Compound, Space group, Case, Method, Remark, Result, expt.
Rb₂W₂O₇ (rubidium tungsten oxide), "P2₁/c, no. 14", -, "AMSET without the carriers' screening of phonons (r2SCAN's bands fitted to HSE06's, with spin-orbit coupling)", -, "μe (AMSET, 900 K) 1 cm²/Vs; peak n-type thermoelectric power factor S²σ at 900 K from AMSET 2.7 μW/(cm K²); n-type Seebeck coefficient S (10¹⁹ cm⁻³, 900 K, AMSET) -508 μV K⁻¹; zT_max (n-type, 900 K, assumed κ_lat) 0.20; AMSET electron mobility along the second-best axis at 900 K 1 cm²/Vs; electron POP scattering rate at 900 K (undoped crystal) 1054.0 per ps", -
BaCuTeF(114) surface, "P4/nmm, no. 129", -, r²SCAN, -, surface energy 0.45 J/m2, -
YTaN₂ (yttrium tantalum nitride), "Pnma, no. 62", -, r²SCAN, -, crystallographic density Dx 9.86 g cm⁻³; decomposition energy (negative if stable) 26 meV per atom; energy of cohesion 7.05 eV/atom; density of states at the Fermi level 0.10 per eV per atom, -
intermetallic CaMg₂Bi₂, "P3̄m1, no. 164", -, r²SCAN, -, incompressibility 39 GPa, bulk modulus 37 GPa (synchrotron XRD in a diamond anvil cell)
intermetallic Zr₆CuBi₂, "P6̄2m, no. 189", -, r²SCAN, -, bandwidth of hyperbolic dispersion 0.00 eV; C* (CIE L*C*h) 4; lightness L* 76.3; a* value 1; CIE b* 4; lowest principal plasma energy 1.70 eV, -
CaAc₂Ge₂ (calcium actinium germanide), "P4/mbm, no. 127", (211) surface plane, r2SCAN+rVV10, -, vacuum work function 2.96 eV, -
Pb₂Se₃ (lead selenide), "C2/m, no. 12", NM calculation, rev-vdW-DF2, -, E_f -0.34 eV/atom, -
tau-Co₂₁Al₂B₆, -, -, r²SCAN, -, shear modulus μ 93 GPa; Young modulus 246 GPa, -
LaMnSi (lanthanum manganese silicide), "P4/nmm, no. 129", -, r²SCAN, -, shear modulus μ 41 GPa; Young modulus 100 GPa, -
Ca2Ta15O32, R-3, -, "r2SCAN, from the Fermi surface", -, ⟨ħω_p⟩ 0.58 eV, -
NaLiAs₂S₄, "P1, no. 1", -, "PBEsol, with HSE06's band energies", -, "acoustic-phonon contribution to the hole resistivity, to the nearest 5% 10 %; hole momentum relaxation time 9 fs; hole mobility μh along the most favorable axis, calculated with full matrix elements 22 cm²/Vs; p-type Seebeck coefficient magnitude predicted by that model for 10¹⁸ carriers/cm³ 540 μV K⁻¹; valence-band DOS mass m*_DOS based on HSE06 band energies 1.42 m_0; weighted hole mobility μ(m*_DOS/me)^(3/2) 30 cm²/Vs", -
NiTaO₄ (nickel tantalum oxide), "P2/c, no. 13", -, r²SCAN, -, E_f -2.18 eV/atom, -
Ti₂NbSb (titanium niobium antimonide), "P4/mmm, no. 123", -, PBEsol, -, E_f -0.39 eV/atom, -
AlTi₂O₅ (aluminum titanium oxide), "Cmcm, no. 63", -, r2SCAN+U, the magnetic order is undecided, maximum atomic magnetic moment μ_max 0.34 μB; μ_0M_s 0.13 T; min(E_non-FM) − EFM 1 meV per magnetic atom, -
intermetallic Zn₇Al, "P6̄m2, no. 187", -, r2SCAN+rVV10, -, E_f 0.03 eV/atom, -
CdAlSbTe, "Pca2₁, no. 29", -, "r2SCAN, harmonic", -, "r2SCAN-calculated lowest optical vibrational frequency at Γ (minus sign for imaginary modes) 35 cm-1; r2SCAN maximum zone-center phonon frequency without the nonanalytic correction 316 cm-1; min. cell-doubling phonon freq. (r2SCAN, imaginary as negative) 31 cm-1; phonon ω_min (r2SCAN, negative if imaginary, else 0) 0 cm-1; highest phonon frequency calculated with r2SCAN 326 cm-1; average phonon frequency (r2SCAN) 148 cm-1", -
MgMnTe₂ (magnesium manganese telluride), "I4̄2d, no. 122", -, derived from displacements and Berry phases for the dielectric response (r2SCAN), -, mean polar phonon frequency 210 cm-1, -
CaMnPF, "P4/nmm, no. 129", -, HSE06 with independent particles, -, HSE06 high-frequency dielectric constant in the independent-particle approximation 6.58; HSE06 absorption coefficient at 248 nm 67.54 per μm, -
intermetallic KHg₁₂, "Im3̄, no. 204", -, r²SCAN, -, magnetic moment per atom 0.00 μ_B/atom, -
La₃B₂N₄, "Immm, no. 71", -, optB86b-vdW, -, crystallographic density Dx 6.48 g cm⁻³; decomposition energy (negative if stable) -22 meV per atom; density of states at the Fermi level 0.13 per eV per atom, "density 6.42 g/cm³ (orthorhombic, calculated from X-ray cell, X-ray diffraction)"
RaY₂F₈ (radium yttrium fluoride), "C2/m, no. 12", "temperature: 300, mass of: Ra, mass: 137.3", "Boltzmann equation in r2SCAN, with Ra's mass set to 137.3", -, "Tr(κph)/3 at T = 300 K from the phonon Boltzmann equation at the r2SCAN level, with one atomic species assigned a different mass 3.23 W m-1 K-1; phonon thermal conductivity κph in the highest-κ direction at 300 K, from the Boltzmann equation with r2SCAN and a modified mass for one element 3.76 W m-1 K-1; smallest principal component of the lattice thermal conductivity tensor at 300 K from the Boltzmann transport equation with r²SCAN and a modified mass for one element 2.91 W m-1 K-1; ratio of κph along the most conductive direction to that along the least conductive at 300 K with one element assigned a different mass (Boltzmann transport, r²SCAN meta-GGA) 1.29; mean phonon thermal conductivity of the isotopically pure crystal at 300 K from the Boltzmann transport equation in r2SCAN, with the mass of one element altered 3.23 W m-1 K-1; mean relative phonon linewidth at 300 K (BTE, r2SCAN, one element's mass changed) 3.10 %", -
Al₂GeS, "I4̄2d, no. 122", -, perturbation theory (r2SCAN), -, electronic contribution to the dielectric constant as entered in AMSET 8.9, -
intermetallic VPd, "P4/mmm, no. 123", -, r²SCAN, -, "current spin polarization P (majority minus minority) 0.00 %; smallest principal plasma frequency 4.49 eV; plasma frequency maximized over polarization directions 4.56 eV; bulk resistivity times mean free path, ρ0λ 8.4 10⁻¹⁶ Ω m²; product of bulk resistivity and mean free path along the most favourable axis 8.2 10⁻¹⁶ Ω m²; ρλ along the worst axis 8.8 10⁻¹⁶ Ω m²", -
MgPd6Tl, I4mm, -, r²SCAN, -, E_f -0.35 eV/atom, -
ZnBe₃Se₄ (zinc beryllium selenide), "I4̄2m, no. 121", (102) surface plane, r²SCAN, -, surface energy 0.50 J/m2, -
PbGa₂O₄ (lead gallium oxide), "Ama2, no. 40", temperature: 300, Boltzmann equation in the hybrid HSE06, -, "HSE06-BTE ⟨κl⟩ at 300 K 0.987 W m-1 K-1; lattice thermal conductivity along the least conductive direction at 300 K (BTE, HSE06) 0.85 W m-1 K-1; κL,max/κL,min at 300 K (HSE06, BTE) 1.31; mean frequency-normalised phonon linewidth at 300 K from HSE06 Boltzmann transport 5.78 %; relative coherence contribution to the lattice thermal conductivity at 300 K (BTE, HSE06) 32.92 %", -
Cu₂FeO₂(BO₃) ludwigite, -, -, r2SCAN+U, -, maximum atomic magnetic moment μ_max 4.00 μB; μ_0M_s 0.00 T; min(E_non-FM) − EFM -40 meV per magnetic atom, -
ScRu₂B₃ (scandium ruthenium boride), "Cmcm, no. 63", -, "Meep, on r2SCAN", -, image contrast of the mask's dense lines 96.1 %; mask-induced best-focus difference between two pitches 6.2 nm, -
Ag3ZnIn, P213, -, r²SCAN, -, "ratio of the second-largest to the largest principal plasma energy 1; solar absorptivity of a planar surface 25 %; T_vis (daylight, 10 nm thick film) 16 %; negative of the ratio of the real to the imaginary part of the permittivity at 633 nm 0.78; reflectivity R(λ = 633 nm) 76 %; absolute reflectance anisotropy between polarizations at 633 nm 0 points", -
intermetallic Mg₅Au₄Bi, "P4/mmm, no. 123", -, PBEsol, -, calculated band gap 0.00 eV, -
Cu₂CdSiTe₂S₂, "Fmm2, no. 42", -, r2SCAN+rVV10, -, magnetic moment per atom 0.00 μ_B/atom, -
intermetallic ScPtZn, "Cmcm, no. 63", -, r²SCAN, -, room-temperature resistivity 14.5 μΩ-cm, -